* TiTa2O6 (P4_2/mnm, No. 136): PBEsol+DMFT maximum long-time d-shell magnetic moment in the paramagnetic phase 1.774 μ_B, largest unscreened (instantaneous) d-shell local moment 1.997 μ_B
* anatase (TiO2), Bi_Ti, 1 in 10: MACE-MPA-0 (machine-learned potential) substitutional energy 6.86 eV
* InIr2Sc (Fm-3m, No. 225): vdW-DF3-opt2 (remark: doubtful: the average over energy may be far from the value at the Fermi level itself, and can even change the other way) density of states within about 0.4 eV of the Fermi energy 0.365 states/eV per atom
* CrRb2Cl4 (I4/mmm, No. 139): DFT-r2SCAN atomic volume 28.8 Å3/atom [observed: volume = 29.78 Å³/atom (diffraction)]